compound & space group & case & lab value & functional & remark & result \\
\hline
BiSb2ScSe6 & - & neutral vacant Se site (VSe) (site 6 of 6) in a sheet, vs. pure elements, 20 atoms/cell & - & PBEsol & - & defect formation energy 1.64 eV \\
V2AlN & R-3m & (11-20) surface, 5.7 Å film & - & PBEsol & - & work function 3.90 eV \\
YScN2 (yttrium scandium nitride) & R-3m & - & - & HSE06 & - & calculated band gap 0.95 eV \\
Cd5S3Te2 & Imm2 & - & - & HSE06 & - & calculated smallest direct gap 1.093 eV \\
InAlS2 & P-1 & - & - & r2SCAN & doubtful & hole mass (harmonic mean over directions) 0.310 m_e \\
L12 Pt3In & Pm-3m & Y substituting for In, 12.5% Y & - & PBEsol & - & density of states within about 0.4 eV of the Fermi level 0.676 states/eV per atom \\
HgRhF6 (mercury rhodium fluoride) & R-3 & neutral interstitial Hg (Hg_i), supercell of 32 atoms & - & r2SCAN & doubtful & calculated widest gap near the Fermi level 1.221 eV; calculated gap between filled and empty levels 0.000 eV \\
Sc-Ag-Ga compound Sc2AgGa & P4/mmm & - & - & PBEsol & - & density of states within about 0.4 eV of the Fermi level 0.763 states/eV per atom \\
GaIn5Se5Te & Cm & - & - & rVV10 & - & lowest optical phonon at the zone centre (negative if imaginary) 36.78 cm⁻¹ \\
Ba3Mn2CoO9 (barium manganese cobalt oxide) & R3m & neutral vacant O site (VO) (site 2 of 3), supercell of 30 atoms & - & r2SCAN & - & mean outward shift of the defect site's first shell of neighbours 0.086 Å; largest shift of a host atom 0.217 Å \\
HfWTi2O8 (hafnium tungsten titanium oxide) & P-4m2 & N substituting for O (NO) (next to 1 Ti and 2 W), 3.12% N substitution & - & r2SCAN & - & density of states within about 0.4 eV of the Fermi level 0.237 states/eV per atom \\
Nb4SnSe8 (niobium tin selenide) & F-43m & - & - & r2SCAN & - & volume 23.3 Å³/atom \\
zinc cyanamide & I-42d & Hg substituting for Zn (HgZn), sublattice concentration 1/12 & undoped ZnCN2 (I-42d): band gap 4.32 eV (indirect gap) & DSH & - & calculated widest gap near the Fermi level 5.515 eV; calculated gap between filled and empty levels 5.515 eV \\
Nb3Al2C (niobium aluminum carbide) & P4132 & (001) slab, 7.1 Å thick film & - & r2SCAN & - & work function 3.91 eV \\
Ir2Zn2B (iridium zinc boride) & P4/mbm & - & - & PBEsol & - & density of states within about 0.2 eV of the Fermi level 0.394 states/eV per atom; shear modulus (Hill average) 72.77 GPa; Young's modulus (Hill average) 196.5 GPa; elastic constant C11 335.6 GPa; elastic constant C12 251.4 GPa; elastic constant C13 128.9 GPa \\
La3Rh2InGa2 & Amm2 & - & - & PBEsol & - & density 7.815 g/cm³; mean distance to the nearest neighbour 2.789 Å; lattice constant a 4.039 Å; lattice constant b 13.20 Å; lattice constant c 6.991 Å; mean distance from In to its 10 nearest neighbours 3.240 Å \\